First-principles data

compound; symmetry; method; remark; bulk/shear modulus ratio; longitudinal elastic wave velocity (vl) [km s⁻¹]; transverse sound velocity [km s⁻¹]; average elastic wave velocity vm [km s⁻¹]; TD [K]; minimum lattice thermal conductivity κ_min [W/(m K)]; experiment
Sc2Mg2Zn; I4/mmm, tetragonal; r2SCAN meta-GGA; metallic, and in good metals electrons carry most of the heat; 1.74; 5.56; 3.17; 3.53; 379; 0.86; -
SrCa15; P4/mmm, tetragonal; r2SCAN meta-GGA; metallic, and in good metals electrons carry most of the heat; 1.99; 4.23; 2.32; 2.59; 218; 0.40; -
Ti4Ir3Zn; Fmmm; r2SCAN meta-GGA; metallic, and in good metals electrons carry most of the heat; 3.05; 5.06; 2.42; 2.72; 329; 0.91; -
ε-Fe2O3; -; r2SCAN+U; -; 2.83; 7.41; 3.64; 4.08; 552; 1.7; "Fe2O3 (R-3c): longitudinal speed of sound = 7.91 km/s (298 K); Fe2O3 (corundum, R-3c): transverse speed of sound = 4.163 km/s (ceramic, ultrasonic measurement); Fe2O3 (hematite, R-3c): Debye temperature = 660 K (from elastic constants)"